First-principles data

With HSE06+D3, we obtain for Th2Se5 [Pbcn] an a of 7.868 angstrom, a b lattice parameter of 10.521 angstrom and a unit cell dimension c of 7.886 angstrom. In the lab, it shows a = 7.922, b = 10.716, c = 7.938 Å (diffraction, on the paper's own axes).
Calculations on trigonal cesium antimony bromide [P-3m1] (cell and ions relaxed in r2SCAN+rVV10) with HSE06 with spin-orbit coupling yield a calculated min. direct gap of 2.27 eV. As measured, it has a band gap of 2.36 eV (trigonal).
With GGA-PBEsol, we obtain for trigonal Cs$_{3}$Bi$_{2}$I$_{6}$Cl$_{3}$ [P-3m1] an atomic volume of 41.2 A^3/atom.
With optB88-vdW, we obtain for tetragonal bismuth oxide iodide an atomic volume of 25.2 A^3/atom. In experiments on it, the volume is 24.16 Å³/atom (diffraction).
Calculations on rock-salt thulium arsenide [Fm-3m] with r2SCAN0 (remark: 4f levels left out) yield a calculated band gap of 0.00 eV.
With B3LYP, we obtain for bertrandite Be$_{4}$Si$_{2}$O$_{7}$(OH)$_{2}$ an elastic constant C$_{33}$ of 243 GPa, an elastic constant C$_{44}$ of 93.9 GPa and an elastic constant C$_{66}$ of 65.7 GPa.
Calculations on monoclinic Ba$_{2}$V$_{4}$Te$_{3}$O$_{18}$ [C2/c] with HSE yield an a of 19.978 angstrom, a b lattice parameter of 5.781 angstrom, a unit cell dimension c of 14.867 angstrom and a unit-cell angle β of 99.24 °.
Calculations on monoclinic WAl$_{4}$ [Cm] with SCAN yield an a of 5.226 angstrom, a b lattice parameter of 17.633 angstrom, a unit cell dimension c of 5.180 angstrom and a unit-cell angle β of 99.81 °.